DFT results

DFT (PBE) gives intermetallic RhCo (R$\bar{3}$m, No. 166) ((11$\bar{2}$0) plane strained biaxially by +2.4%) a cell volume per atom of 13.3 Å^3/atom.

SevenNet-0 (machine-learned potential) gives hafnium niobium nitride (HfNb$_5$N$_6$) (C2/m, No. 12) (+1.5% axial strain in the [100] direction) a cell volume per atom of 11.1 Å^3/atom.

MACE-MPA-0 (machine-learned potential) gives magnesite (MgCO3) (R-3c) a cell volume per atom of 9.7 Å^3/atom. As measured, it has a volume of 9.30 Å³/atom (diffraction).

r2SCAN+rVV10 predicts that AlB$_3$N$_4$ (Pmm2, No. 25) has a cell volume per atom of 10.3 Å^3/atom.

DFT (PBE) gives Nd6MnSi2S14 (P3) a cell volume per atom of 22.5 Å^3/atom.

DFT (PBE) gives GdCo4B4 (P42/nmc) a cell volume per atom of 9.8 Å^3/atom.

optB88-vdW gives WTeMo$_2$O$_{12}$ (Cm, No. 8) ((001) plane strained biaxially by -1%) a cell volume per atom of 14.2 Å^3/atom.

DFT (PBE) gives Pb2SiSe4 (P21/c) (+1% uniaxial strain along [001]) a cell volume per atom of 31.2 Å^3/atom. When unstrained Pb2SiSe4 (P21/c) is measured, the volume is 27.97 Å³/atom (diffraction).

PET-OMAD-S (machine-learned potential) predicts that ordered In$_{0.25}$Ga$_{0.75}$N (Pm, No. 6) (+2% axial strain in the [010] direction) has a cell volume per atom of 12.5 Å^3/atom.

DFT (PBE) gives indium gallium aluminum phosphide (InGa$_4$AlP$_6$) (Cm, No. 8) a cell volume per atom of 22.1 Å^3/atom.

DFT (PBEsol) predicts that cesium tin cadmium chloride (Cs$_2$SnCdCl$_6$) (P4/mmm, No. 123) (at 8 gigapascals) has a cell volume per atom of 25.8 Å^3/atom.

DFT (PBEsol) predicts that strontium cobalt zirconium oxide (SrCo$_2$ZrO$_6$) (P4/mmm, No. 123) (at 9 gigapascals) has a cell volume per atom of 9.6 Å^3/atom.